First-principles data

At the DFT-PBEsol level, Rb (Im-3m) shows a density of states within about 0.2 eV of the Fermi level of 0.887 states/eV per atom, a mean Fermi velocity of 7.350 10⁵ m/s, a Drude plasma energy (mean over directions) of 3.814 eV and a resistivity times mean free path, ρλ (mean over directions) of 24.71 10⁻¹⁶ Ω m². In experiments on Rb (Im-3m), the plasma energy is 3.65 eV (from optical plasma edge, core polarisation neglected).

At the DFT (r2SCAN) level, rhombohedral VTiC (R3m) (on the lattice of ZrTiC) shows a density of states within about 0.2 eV of the Fermi level of 1.076 states/eV per atom, a mean Fermi velocity of 2.337 10⁵ m/s, a Drude plasma energy (mean over directions) of 3.748 eV, a Drude plasma energy (in the basal plane) of 3.769 eV, a Drude plasma energy (along c) of 3.703 eV and a resistivity times mean free path, ρλ (mean over directions) of 9.594 10⁻¹⁶ Ω m².

According to SCAN, cubic Li (Fm-3m) has a density of states within about 0.2 eV of the Fermi level of 0.465 states/eV per atom and a mean Fermi velocity of 8.497 10⁵ m/s.

According to DFT (LDA), TiAlN2 (P-4m2) has a density of states within about 0.2 eV of the Fermi level of 0.566 states/eV per atom and a mean Fermi velocity of 3.044 10⁵ m/s.

At the DFT-PBEsol level, Ti2ZrC3 (I4/mmm) shows a density of states within about 0.2 eV of the Fermi level of 0.141 states/eV per atom, a shear modulus (Hill average) of 175.0 GPa, a Young's modulus (Hill average) of 424.6 GPa, an elastic constant C11 of 476.5 GPa, an elastic constant C12 of 147.3 GPa and an elastic constant C13 of 111.9 GPa.

According to DFT (r2SCAN), L21 NbRu2Al has a density of states within about 0.2 eV of the Fermi level of 0.042 states/eV per atom.

At the DFT (LDA) level, Nb2ZrC3 (P-3m1) shows a density of states within about 0.2 eV of the Fermi level of 0.309 states/eV per atom.

At the DFT-PBE level, HfNbC2 (P4/mmm) shows a density of states within about 0.2 eV of the Fermi level of 0.300 states/eV per atom and a mean Fermi velocity of 7.072 10⁵ m/s.

At the DFT-PBE level, tetragonal Ti2CuAl (I4/mmm) shows a density of states within about 0.2 eV of the Fermi level of 1.166 states/eV per atom and a mean Fermi velocity of 3.211 10⁵ m/s.

At the DFT (r2SCAN) level, trigonal W4Al2CN (P-3m1) shows a density of states within about 0.2 eV of the Fermi level of 0.694 states/eV per atom.

At the DFT (LDA) level, Hf (Fm-3m) shows a density of states within about 0.2 eV of the Fermi level of 1.381 states/eV per atom and a mean Fermi velocity of 5.038 10⁵ m/s.

At the MS2 level, B2 IrAl (Pm-3m) (at 5 GPa) (remark: doubtful) shows a density of states within about 0.2 eV of the Fermi level of 0.232 states/eV per atom.

According to DFT-PBE, trigonal Ag2In3 (P-3m1) has a density of states within about 0.2 eV of the Fermi level of 0.386 states/eV per atom.

According to DFT-PBEsol, cubic Mo (Im-3m) (-1.6% biaxial strain in the (001) plane) has a density of states within about 0.2 eV of the Fermi level of 0.624 states/eV per atom, a mean Fermi velocity of 8.115 10⁵ m/s, a Drude plasma energy (mean over directions) of 9.046 eV, a Drude plasma energy (in the basal plane) of 9.049 eV, a Drude plasma energy (along c) of 9.041 eV and a resistivity times mean free path, ρλ (mean over directions) of 5.689 10⁻¹⁶ Ω m². When Mo (Im-3m) is measured, the product of resistivity and mean free path is 6.2 10⁻¹⁶ Ω m² (film, 295 K, by Fuchs' model, Fuchs-Sondheimer fit of resistivity against thickness). When unstrained Mo (Im-3m) is measured, the plasma energy is 7.5 eV, the plasma energy is 7.46 eV (Drude fit by eye to infrared optical constants) and the plasma energy is 7.46 eV (by Drude fit to optical constants).

According to DFT-PBEsol, β-brass (CuZn) (Pm-3m) has a density of states within about 0.2 eV of the Fermi level of 0.245 states/eV per atom, a mean Fermi velocity of 13.48 10⁵ m/s, a Drude plasma energy (mean over directions) of 9.748 eV and a resistivity times mean free path, ρλ (mean over directions) of 7.033 10⁻¹⁶ Ω m².

According to revPBE, cubic Nb3Sb (Pm-3n) (at 3 GPa) (remark: doubtful) has a density of states within about 0.2 eV of the Fermi level of 0.465 states/eV per atom.

According to DFT (LDA), cubic Rh (Fm-3m) (at 15 GPa) has a density of states within about 0.2 eV of the Fermi level of 1.177 states/eV per atom and a mean Fermi velocity of 6.587 10⁵ m/s.

At the WC level, hexagonal TaGa2 (P6/mmm) shows a density of states within about 0.2 eV of the Fermi level of 0.490 states/eV per atom and a mean Fermi velocity of 4.581 10⁵ m/s.

At the DFT-PBE level, hcp Y (P63/mmc) shows a density of states within about 0.2 eV of the Fermi level of 1.962 states/eV per atom and a mean Fermi velocity of 2.614 10⁵ m/s.

At the DFT-PBE level, tetragonal TaRhCoAl (P4mm) shows a density of states within about 0.2 eV of the Fermi level of 0.667 states/eV per atom, a mean Fermi velocity of 4.078 10⁵ m/s, a Drude plasma energy (mean over directions) of 5.154 eV, a Drude plasma energy (in the basal plane) of 5.055 eV, a Drude plasma energy (along c) of 5.348 eV and a resistivity times mean free path, ρλ (mean over directions) of 9.266 10⁻¹⁶ Ω m².

At the WC level, zinc-blende Sn0.5Ge0.5 (-3% biaxial strain in the (001) plane) shows a density of states within about 0.2 eV of the Fermi level of 0.049 states/eV per atom, an energy relative to the unstrained cell of 14.68 meV/atom and a mean in-plane stress, positive in tension of -2.821 GPa.

According to DFT (r2SCAN), alpha-Sn (Fd-3m) (+2% uniaxial strain along [111]) has a density of states within about 0.2 eV of the Fermi level of 0.041 states/eV per atom, an energy relative to the unstrained cell of 3.354 meV/atom and a uniaxial stress, positive in tension of 1.468 GPa.

According to DFT-PBEsol, tetragonal AlIn2N2P (I-4m2) has a density of states within about 0.2 eV of the Fermi level of 0.081 states/eV per atom.

At the DFT-PBE level, tetragonal Ti2Ag (I4/mmm) shows a density of states within about 0.2 eV of the Fermi level of 0.762 states/eV per atom and a mean Fermi velocity of 3.140 10⁵ m/s.